Simulation summary

monoclinic Pb2Mg2S2TeSe (Pm) | DFT (r2SCAN) | V/N: 31.6 Å³/atom
trigonal AgCo4Ta3 (P3m1) | DFT (PBEsol) | net magnetization: 0.61 μB per atom
tetragonal tristrontium aluminate (I4/mmm), (100) biaxial strain, ε = +1.2% | SevenNet-0 (machine-learned potential) | V/N: 13.4 Å³/atom
α-SnSe (Pnma), +3.6% shear strain between [100] and [010] | DFT-LDA | median optical transition energy E_med: 2.591 eV | harmonic mean of the directional hole effective masses: 0.208 mₑ | strain energy: 1.407 meV atom⁻¹ | shearing stress (τ): 0.483 GPa; vs experiment: unstrained SnSe (orthorhombic Pnma (layered, black-phosphorus-like)): hole mass 0.2 m_e (Shubnikov-de Haas oscillations)
trigonal Al2YLaO6 (P-3m1) | DFT (r2SCAN) | optical absorption threshold at 10 per micron: 5.132 eV | reflectance R at λ = 589 nm: 10.35 % | RI at 589 nm: 1.949 | optical extinction coefficient at a wavelength of 589 nm: 0.000 | RI at 193 nm: 2.471 | optical extinction coefficient at a wavelength of 193 nm: 0.443
tetragonal MoTa2Ti (P4_2/mmc) | PET-MAD-S 1.6 (machine-learned potential) | heat of formation: -0.10 eV/atom
beta-lithium orthotantalate, pressurized to 10 GPa | DFT (r2SCAN) | longest center-to-vertex distance in the O coordination polyhedron: 2.140 angstrom | relative volume variation: -7.716 %
Sc3Cu2Hg (P4/mmm) | PET-OMAD-S (machine-learned potential) (remark: without LO-TO splitting) | highest phonon wavenumber at q = 0 (without LO–TO splitting): 225 cm-1
monoclinic Co7Nb2 (C2/m), (100) biaxial strain, ε = -0.8% | DFT (r2SCAN) | density of states within about 0.2 eV of the Fermi energy: 1.178 states/eV per atom | DOS spin polarization near E_F: -49.23 % | largest local magnetic moment (spin contribution): 1.531 μB
orthorhombic AlGaPAs (Pmm2), (100) biaxial strain, ε = +0.75% | GW (G0W0@r²SCAN) | calculated energy gap: 1.91 eV
monoclinic GaIn5P4Sb2 (Cm) | DFT (r2SCAN) | unit-cell edge length a: 15.91 angstrom | b-axis length: 4.252 angstrom | c-axis length: 10.19 angstrom | mass per unit volume: 5.069 g/cm^3 | average nearest-neighbor distance: 2.546 angstrom | interaxial angle β in the conventional cell: 105.9 °
triclinic Cu4B4TeSSe6 (P1) | DFT (PBEsol) | harmonic mean of the directional hole effective masses: 0.333 mₑ
monoclinic Nb4ZrN5 (C2/m) | DFT (r2SCAN) | mass per unit volume: 8.004 g/cm^3 | average nearest-neighbor distance: 2.187 angstrom | unit-cell edge length a: 10.60 angstrom | b-axis length: 3.123 angstrom | c-axis length: 7.600 angstrom | interaxial angle β in the conventional cell: 118.4 °
tetragonal Co4WTi5 (P4/mmm) | DFT-LDA | density of states within about 0.2 eV of the Fermi energy: 1.056 states/eV per atom
Hf3FeRh2 (P4/mmm), +1.2% biaxial strain in the (001) plane | DFT (r2SCAN) | density of states within about 0.2 eV of the Fermi energy: 0.646 states/eV per atom | DOS spin polarization near E_F: 21.30 % | largest local magnetic moment (spin contribution): 1.574 μB | average in-plane stress (σ_xx + σ_yy)/2 (tensile > 0): 1.850 GPa
monoclinic Ni5Ir (C2/m) | DFT (r2SCAN) | density of states within about 0.2 eV of the Fermi energy: 1.139 states/eV per atom | DOS spin polarization near E_F: -68.38 % | largest local magnetic moment (spin contribution): 0.880 μB